First-principles data

PBE run on wurtzite CdS [P63mc], at 4 GPa (remark: without LO-TO splitting) finished: highest Γ-point phonon frequency = 308 cm-1; vs experiment: CdS (F-43m): highest zone-centre phonon 246 cm⁻¹ (film, 4.1 nm, 100 K, in situ resonant Raman)
HSE06@PBE run on ordered Cd0.75Zn0.25Te [P-43m, no. 215] finished: calculated band gap E_g = 1.6 eV
PET-OMat-S (machine-learned potential) run on hexagonal close-packed Re, +0.8% uniaxial strain parallel to [1-100] (remark: without LO-TO splitting) finished: highest Γ-point phonon frequency = 114 cm-1
LDA run on Ge2SbAlTe5 [P3m1, no. 156], biaxially strained by +2% in the (0001) plane, cell otherwise fixed finished: strain energy = 7.821 meV per atom, mean in-plane normal stress in the tension-positive convention = 2.196 GPa
PBE run on ordered Zr0.5Ti0.5O2 [Pmma, no. 51], (001) biaxial strain, ε = -1.5% finished: calculated E_g (direct) = 2.318 eV; vs experiment: unstrained Zr0.5Ti0.5O2 (alloy, Pbcn): band gap 3.65 eV (diffuse reflectance at room temperature)
rev-vdW-DF2 run on ZrNCl [R-3m, no. 166], biaxially strained by -4.5% in the (0001) plane, cell otherwise fixed finished: hole effective mass m_h* harmonically averaged over directions = 0.672 m₀, strain energy = 63.94 meV per atom, mean in-plane normal stress in the tension-positive convention = -14.41 GPa
PBE0@PBE run on HfSiC2 [P3m1, no. 156] finished: calculated band gap E_g = 2.5 eV
r2SCAN run on Hf4AlN3 [P63/mmc], +1.5% biaxial strain in the (0001) plane, other dimensions held finished: calculated band gap E_g = 0.0 eV
PBEsol run on Li2Ga2Se3S [Cm], +1% biaxial strain in the (001) plane finished: longest Ga bond length in the first coordination shell = 2.542 angstrom, perpendicular strain ε_⊥ along the (001) normal = -0.966 %
LDA run on ZrSSe [P3m1] finished: E_f = -1.5 eV/atom
PET-OMat-S (machine-learned potential) run on CoRuMoW [Pmmm, no. 47] finished: bulk modulus B_0 = 264 GPa
rev-vdW-DF2 run on WMoTe4 [C2/m] (remark: doubtful) finished: electron effective mass = 0.47 m₀
PBEsol run on NbHfSe4, 2D form finished: E_f = -1.0 eV/atom
LDA run on ReSnS3Se [P3m1, no. 156], +2.4% uniaxial strain parallel to [0001] finished: calculated band gap E_g = 0.0 eV
MACE-MPA-0 (machine-learned potential) run on GePb3C4 [R3m, no. 160], pressurized to 15 GPa finished: volume per atom = 15 A^3/atom
PBE run on Se [P3_121, no. 152] (remark: doubtful: it relaxed to a cell whose proportions differ from the given one's by over 8%) finished: minimum optical phonon frequency ω_min at the Γ point (imaginary modes negative) = 89.42 cm-1
rVV10 run on ordered SnS0.8Te0.2 [I4/m, no. 87] finished: volume per atom = 27 A^3/atom
PBE run on cubic AlP finished: electron effective mass = 0.33 m₀
PBEsol run on TiO2-II (remark: without LO-TO splitting) finished: highest Γ-point phonon frequency = 804 cm-1; vs experiment: TiO2 (rutile, P42/mnm): highest zone-centre phonon 826 cm⁻¹ (Raman)
MACE-MPA-0 (machine-learned potential) run on GaSi2 [P-3m1] finished: volume per atom = 16 A^3/atom
PBEsol run on WSi2 [P6/mmm, no. 191] (remark: doubtful) finished: DOS within ~0.2 eV of E_F = 0.424 states/eV per atom
PBE run on HgCdSeTe [P3m1, no. 156] finished: lattice parameter a = 4.548 angstrom, c-axis length = 7.452 angstrom, mass density = 6.463 g cm⁻³, mean nearest-neighbour distance = 2.753 angstrom
CHGNet 0.3.0 (machine-learned potential) run on hexagonal close-packed La, hcp (A3) input geometry finished: C11 = 17.92 GPa, C12 = 27.58 GPa, C13 = 14.08 GPa, C33 = 30.00 GPa, C44 = 2.47 GPa
LDA run on matlockite (PbFCl) [P4/nmm], -1.5% biaxial strain in the (001) plane (remark: doubtful) finished: hole effective mass m_h* harmonically averaged over directions = 1.757 m₀
PBEsol run on GaAgC [F-43m, no. 216] finished: calculated band gap E_g = 0.0 eV
PBE run on In2AuAlSb4 [P-4m2] finished: volume per atom = 33 A^3/atom
PBE run on Sr2MgWO6 [P4/mcc] (remark: doubtful) finished: electron effective mass = 1.52 m₀
PBE run on ZnTlY3P4 [P-43m, no. 215], +0.8% uniaxial strain parallel to [111] finished: hole effective mass m_h* harmonically averaged over directions = 0.819 m₀, strain energy = 0.103 meV per atom, σ_uniaxial (tensile > 0) = 0.165 GPa
HSE06@PBE run on SnBrI [P3m1, no. 156] finished: calculated band gap E_g = 2.5 eV
r2SCAN run on Au4N3Br2Cl [C2, no. 5], +3% uniaxial strain parallel to [100] (remark: doubtful) finished: DOS within ~0.2 eV of E_F = 0.211 states/eV per atom
PBEsol run on Ag4TeO5 [P-1], +2% biaxial strain in the (010) plane finished: longest Ag bond length in the first coordination shell = 2.511 angstrom, perpendicular strain ε_⊥ along the (010) normal = -2.176 %
PBE run on VCoSi [Pnma], -2% biaxial strain in the (100) plane finished: volume per atom = 12 A^3/atom; vs experiment: unstrained VCoSi (Pnma): volume 12.23 Å³/atom (293 K, diffraction)